Simulation summary

[r²SCAN] Ti2Ag in I4/mmm, -1% uniaxial strain along [100]: V/N = 17 Å³ per atom
[PET-OMat-S (machine-learned potential)] Rb₂YbCl₄ in I4/mmm, tetragonal: V/N = 33 Å³ per atom
[r²SCAN] HfGa₇ in Fm-3m, cubic: V/N = 17 Å³ per atom
[MACE-MPA-0+D3(BJ) (machine-learned potential)] LiSr2AgO4 in P4/mmm, -1.5% uniaxial strain along [001]: V/N = 14 Å³ per atom
[PET-MAD-S 1.6 (machine-learned potential)] InGaAlP3 in P63mc: V/N = 22 Å³ per atom
[GGA-PBEsol] NbAsS in Immm, orthorhombic, +3% strain applied along the [001] axis: V/N = 17 Å³ per atom
[MACE-MPA-0 (machine-learned potential)] NbRhGe in F-43m, cubic, +1.5% strain applied along the [110] axis: V/N = 18 Å³ per atom
[r²SCAN] FeRhCoSi in F-43m, cubic: V/N = 12 Å³ per atom
[r²SCAN] AgPdZn2 in P4/mmm: V/N = 15 Å³ per atom
[r²SCAN] Cu2ZnSnS4 in I-4, +1.2% biaxial strain in the (001) plane: V/N = 20 Å³ per atom; vs experiment: unstrained Cu2ZnSnS4 (I-4): volume 20.02 Å³/atom (293 K, diffraction)
[r²SCAN] CuPN2 in I-42d, -1.2% uniaxial strain along [001]: V/N = 10 Å³ per atom
[r²SCAN] ScGa₅N₆ in P3m1, trigonal: V/N = 12 Å³ per atom
[r2SCAN+D3(BJ)] N in C2/c, monoclinic, +1% strain applied along the [001] axis: V/N = 20 Å³ per atom
[HISS] Ba2CaNbO6 in C2/m, -1.5% uniaxial strain along [100]: V/N = 15 Å³ per atom
[GGA-PBEsol] MgCd₅S₆ in P3m1, trigonal: V/N = 24 Å³ per atom
[HSE] WGe2 in Fddd: V/N = 15 Å³ per atom